Calculated properties

At the optB86b-vdW level, trigonal Zr3S3Se2Te (space group P3m1, #156) shows a formation energy per atom of -1.47 eV atom⁻¹.
According to HSE06, orthorhombic AgCNS (space group Pnnm, #58) (-1% equibiaxial strain in (001)) has a theoretical E_gap of 3.52 eV. As measured, AgCNS (C2/c) has a band gap of 3.4 eV (powder, nanostructure, diffuse reflectance).
According to r2SCAN, Mg5SeTe4 (space group I-4m2) (-3% biaxial strain in the (001) plane, other dimensions held) has a mean nearest-neighbour distance of 2.684 Å, a minimum first-shell coordination distance d_min of Te of 2.730 Å and a first-shell Te bond distance (max.) of 2.736 Å.
At the mBEEF level, trigonal lithium iridium sulfide (LiIrS2) (space group P-3m1, #164) (remark: doubtful) shows an electron effective mass of 0.48 m_e.
At the r2SCAN level, orthorhombic platinum cobalt nickel germanide (Pt2Co5NiGe4) (space group Fmm2, #42) (remark: doubtful) shows a formation energy per atom of -0.09 eV atom⁻¹.
According to HSE06, NaBO2 (space group Cmc21) has a volume of 13.2 Å³/atom. In the lab, NaBO2 (R-3c) shows a volume of 11.08 Å³/atom (diffraction).
According to PET-OMAD-S (machine-learned potential), tetragonal titanium carbide (Ti4C) (space group I4_1/amd, #141) has a compression modulus of 145 GPa.
According to r2SCAN+D3(BJ)-ATM, monoclinic lithium hafnium oxide (Li2HfO3) (space group C2/m, #12) has a static dielectric constant κ of 22.2.